With r2SCAN meta-GGA, we obtain for Co5Pd2 (Immm) (no spin) a density of states within about 0.4 eV of the Fermi level of 2.035 states/eV per atom. With SCAN, we obtain for Ga3Te4 (C2/m) (remark: doubtful: it includes the strain energy of another functional's geometry) a formation energy of -0.17 eV per atom. With PET-OMAD-S (machine-learned potential), we obtain for In7As3Bi4 (R3m) (remark: without LO-TO splitting) a highest zone-center phonon frequency of 206 cm⁻¹. Calculations on Ni2TaAl (P4/mmm) with PBEsol+SOC yield a computed band gap of 0.00 eV. Measurements on Ni2TaAl (Heusler, Fm-3m) find a band gap of 0 eV (a metal, no gap). With r2SCAN meta-GGA, we obtain for Hg7Ag2 (P-31m) (on the lattice of Au7Ag2) a density of states within about 0.2 eV of the Fermi level of 0.289 states/eV per atom. Calculations on C2N2S (Pbca) (+1% biaxial strain in the (100) plane) with rVV10 yield a volume of 17.1 Å³ per atom. Experimentally, unstrained C2N2S (Pbca) has a volume of 18.88 Å³/atom (diffraction). Calculations on CrMoP2 (P-6m2) (P-6m2 order with 19% unlike pairs) with HSEsol yield a density of states within about 0.4 eV of the Fermi level of 0.325 states/eV per atom. With r2SCAN meta-GGA, we obtain for Ru2Ir4CoCu (C222) (remark: doubtful: it includes the strain energy of another functional's geometry) a formation energy of 0.10 eV per atom.